{"formula": "yttrium disilicide", "case": "(10-11) thin film, about 8 Å thick, with Ga for the outermost Si", "xc": "HSE06 hybrid DFT", "work function [eV]": 4.11}
{"formula": "monoclinic V3SnO8", "sg": "P2, no. 3", "xc": "HSE06 hybrid DFT", "density of states within about 0.4 eV of the Fermi level [states/eV per atom]": 0.001, "largest spin moment on one atom [μB]": 0.893}
{"formula": "tetragonal Ba2CaRuO6", "sg": "I4/m, no. 87", "case": "neutral Ca-on-Ba antisite, 30-atom cell, from the pure elements", "xc": "HSE06 hybrid DFT", "remark": "not the ground state; doubtful: it includes the strain energy of another functional's geometry", "formation energy [eV]": 0.50}
{"formula": "RbAg3Te2", "sg": "P-1", "case": "Co substituting for Ag (next to 7 Ag and 3 Te), 1 in 18", "xc": "r2SCAN meta-GGA", "net spin moment of the cell [μB]": 2, "largest spin moment on one atom [μB]": 1.877}
{"formula": "hexagonal diamond silicon(10-11) surface", "sg": "P63/mmc, no. 194", "case": "4.4 Å film, hydrogen-capped", "xc": "DFT-LDA", "calculated band gap [eV]": 1.64, "experiment": "bulk Si (4-layer polytype, P63/mmc): band gap = 1.2 eV (optical transmission)"}
{"formula": "monoclinic CuBi3O6", "sg": "P2/m, no. 10", "case": "neutral interstitial Li, 40-atom cell", "xc": "optB88-vdW", "calculated widest gap near the Fermi level [eV]": 0.945, "calculated gap between filled and empty levels [eV]": 0.000}
{"formula": "monoclinic TaMoS2Te2", "sg": "Pm, no. 6", "xc": "HSE06 hybrid DFT", "density of states within about 0.4 eV of the Fermi level [states/eV per atom]": 0.399}
{"formula": "Al6Ge5", "sg": "R-3c", "case": "Br substituting for Ge (4-fold site), 1 in 20", "xc": "HSE06 hybrid DFT", "calculated widest gap near the Fermi level [eV]": 0.428, "calculated gap between filled and empty levels [eV]": 0.000}
{"formula": "tetragonal La2Au2Al", "sg": "P4/mbm, no. 127", "xc": "r2SCAN meta-GGA", "lattice constant a [Å]": 7.996, "lattice constant c [Å]": 4.046}
{"formula": "Sr2Au6AgZn", "sg": "C2/m", "case": "neutral H interstitial, 30-atom cell", "xc": "HISS", "density of states within about 0.4 eV of the Fermi level [states/eV per atom]": 0.274}
{"formula": "CuAu-ordered copper aluminum diselenide", "case": "Zn-for-Cu substitution, 1 in 8", "xc": "vdW-DF2", "remark": "doubtful: it includes the strain energy of another functional's geometry", "substitution energy [eV]": 0.70}
{"formula": "WMoS3Se", "case": "2D slab", "xc": "MS1", "calculated widest gap near the Fermi level [eV]": 1.656, "calculated gap between filled and empty levels [eV]": 1.656}
{"formula": "orthorhombic Ti6TaCo5", "sg": "Immm, no. 71", "xc": "GGA-PBEsol", "formation energy [eV/atom]": -0.31}
{"formula": "tetragonal FeRh4PtGa2", "sg": "P4/mmm, no. 123", "xc": "PET-OMat-S (machine-learned potential)", "volume [Å³/atom]": 13.9}
{"formula": "lanthanum iron garnet (La3Fe5O12)", "case": "Ca-for-La substitution, 1 in 12", "xc": "r2SCAN meta-GGA", "lattice constant a [Å]": 12.76, "mean distance from the doped site to its 8 nearest neighbours [Å]": 2.509, "change in volume per atom [%]": -0.720}
{"formula": "tetragonal AuNi5Te8", "sg": "I-4m2, no. 119", "case": "neutral Te monovacancy (next to 4 Ni), 28-atom cell, from the pure elements", "xc": "r2SCAN meta-GGA", "formation energy [eV]": 1.83}
{"formula": "monoclinic CdGa2GeO6(001) surface", "sg": "C2/c, no. 15", "case": "5.2 Å film", "xc": "MACE-MPA-0+D3(BJ) (machine-learned potential)", "surface energy [J/m2]": 1.00}
{"formula": "Cs2LiAlH6", "sg": "Fm-3m", "xc": "GGA-PBEsol", "density [g/cm³]": 3.543, "mean distance to the nearest neighbour [Å]": 2.090, "lattice constant a [Å]": 8.307, "mean distance from Cs to its 12 nearest neighbours [Å]": 2.949}
{"formula": "monoclinic MgTi5Ni6", "sg": "C2/m, no. 12", "case": "neutral Mg-on-Ti antisite (site 3 of 3), 24-atom cell", "xc": "GGA-PBEsol", "density of states within about 0.4 eV of the Fermi level [states/eV per atom]": 0.888}
{"formula": "Hg2OCl", "sg": "P-1", "xc": "DD-PBE0", "calculated widest gap near the Fermi level [eV]": 2.793, "calculated gap between filled and empty levels [eV]": 2.793}
{"formula": "monoclinic Sr2CdTeO6", "sg": "C2/m, no. 12", "xc": "r2SCAN meta-GGA", "volume [Å³/atom]": 13.8}
{"formula": "trigonal RhPt2Ga2", "sg": "P-3m1, no. 164", "case": "neutral Ga-on-Pt antisite, 45-atom cell, from the pure elements", "xc": "r²SCAN-L", "remark": "doubtful: it includes the strain energy of another functional's geometry", "formation energy [eV]": 1.54}
{"formula": "tetragonal Ti3WNi2(110) surface", "sg": "P4/mmm, no. 123", "case": "6.6 Å film", "xc": "r2SCAN meta-GGA", "mean distance to the nearest neighbour [Å]": 2.537, "distance between the film's outermost nuclei [Å]": 4.410, "shortest distance between two atoms [Å]": 2.406}
{"formula": "tetragonal Rb2SiH5F(100) surface", "sg": "I4mm, no. 107", "case": "5.7 Å film", "xc": "DFT-LDA", "electron affinity [eV]": 1.92}
{"formula": "AgCu2", "sg": "I4/mmm", "case": "neutral Ag-on-Cu antisite, 27-atom cell", "xc": "GGA-PBEsol", "density of states within about 0.4 eV of the Fermi level [states/eV per atom]": 0.285}
{"formula": "orthorhombic ZrSnS4(110) surface", "sg": "Imma, no. 74", "case": "10.3 Å film", "xc": "GGA-PBEsol", "surface energy [J/m2]": 0.38}
{"formula": "tetragonal ordered Rb2S0.5Se0.5", "sg": "P4/mmm, no. 123", "xc": "GGA-PBEsol", "elastic constant C33 [GPa]": 29.14, "elastic constant C44 [GPa]": 6.46, "Poisson's ratio (Hill average)": 0.302, "longitudinal speed of sound in a polycrystal [km/s]": 2.895, "transverse speed of sound in a polycrystal [km/s]": 1.541, "elastic Debye temperature [K]": 150.3}
{"formula": "orthorhombic lead(IV) sulfide(001) surface", "sg": "Pnnm, no. 58", "case": "10.9 Å film", "xc": "GGA-PBEsol", "ionization energy [eV]": 4.21}
{"formula": "rhombohedral Sc2AuAl3", "sg": "R-3m, no. 166", "case": "neutral Au-on-Sc antisite, 24-atom cell", "xc": "HSEsol", "density of states within about 0.4 eV of the Fermi level [states/eV per atom]": 0.495}
{"formula": "trigonal BaIrPdO6", "sg": "P312, no. 149", "case": "neutral interstitial H, 27-atom cell", "xc": "r²SCAN+rVV10", "net spin moment of the cell [μB]": 8, "largest spin moment on one atom [μB]": 1.202}
{"formula": "tetragonal La2Pt2In(100) surface", "sg": "P4/mbm, no. 127", "case": "11.8 Å film", "xc": "r2SCAN meta-GGA", "work function [eV]": 2.64}
{"formula": "Ta3CuAu2Zn6", "sg": "Cmmm", "xc": "r2SCAN meta-GGA", "density of states within about 0.4 eV of the Fermi level [states/eV per atom]": 0.345, "shear modulus (Hill average) [GPa]": 57.66, "Young's modulus (Hill average) [GPa]": 153.5, "energy of mixing from TaCuZn2 and TaAuZn2 in the P4/mmm structure [meV/atom]": -4.883, "Poisson's ratio (Hill average)": 0.331, "longitudinal speed of sound in a polycrystal [km/s]": 4.247}